Compound	Space group	System	Theory	Remark	Result	expt.
C<sub>10</sub>H<sub>12</sub>N<sub>2</sub>O<sub>8</sub>S<sub>2</sub>	P-1, No. 2	-	rVV10	without LO-TO splitting	top zone-centre optical mode 3174 cm-1	-
SnH<sub>3</sub>BCl<sub>5</sub>NSi	P2<sub>1</sub>/m, No. 11	-	rVV10	-	ΔE<sub>f</sub> -0.73 eV atom⁻¹	-
CuAgCdGeSe<sub>2</sub>Te<sub>2</sub>	P1, No. 1	-	DFT-LDA	doubtful: the gap is so narrow that the bands may be crossed or inverted	calculated minimum direct band gap 0.018 eV	-
Zr<sub>2</sub>CuAsP	P3m1, No. 156	at p = 10 GPa	r2SCAN meta-GGA	-	DOS near E<sub>F</sub> (about ±0.2 eV) 0.488 states/eV per atom	-
chalcopyrite AgGaS<sub>2</sub>	-	(100) in-plane biaxial strain of +3.6%	r2SCAN meta-GGA	-	conduction-band effective mass 0.17 mₑ	-
PbSi4C	P3m1	-	r2SCAN+rVV10	-	ΔE<sub>f</sub> 0.28 eV atom⁻¹	-
Rb<sub>2</sub>Hg<sub>3</sub>Sn<sub>2</sub>S<sub>8</sub>	P-1, No. 2	-	r2SCAN meta-GGA	-	volume per atom 29.5 Å^3/atom	-
Li₃LuAs₂	P3̄m1, trigonal	-	HSE12	-	conduction-band effective mass 0.32 mₑ	-
LaSb	P4/mmm, No. 123	-	r2SCAN meta-GGA	-	volume per atom 31.3 Å^3/atom	LaSb (Fm-3m): volume = 33.93 Å³/atom (diffraction)
Cs2LiSbCl6	Fm-3m	-	HSE06 hybrid DFT	-	bulk modulus B 20 GPa	-
FePt6Ni	P4/mmm	-2% biaxial strain in the (001) plane	SevenNet-l3i5 (machine-learned potential)	-	volume per atom 14.4 Å^3/atom	-
PbSnO3	R-3	-	r2SCAN meta-GGA	-	volume per atom 17.2 Å^3/atom	PbSnO3 (Fd-3m): volume = 15.39 Å³/atom (diffraction)
NaMnO2	P2/c	-0.75% uniaxial strain along [001]	HSE06 hybrid DFT	-	calculated band gap E<sub>g</sub> 3.42 eV	-
CrTiH<sub>5</sub>	Immm, No. 71	-	DFT (PBEsol)	without LO-TO splitting	top zone-centre optical mode 2436 cm-1	-
Rb<sub>2</sub>TeBr<sub>2</sub>Cl<sub>2</sub>I<sub>2</sub>	C2/m, No. 12	-4.5% strain along [010], no Poisson relaxation	GLLB-SC	doubtful	conduction-band effective mass 0.55 mₑ	-
α-Fe<sub>2</sub>O<sub>3</sub>	-	at p = 2.5 GPa	r2SCAN meta-GGA	doubtful: the run may have ended in a false, metastable or unconverged electronic or spin state	calculated band gap E<sub>g</sub> 0.00 eV	Fe2O3 (R-3c) at ambient pressure: band gap = 2.3 eV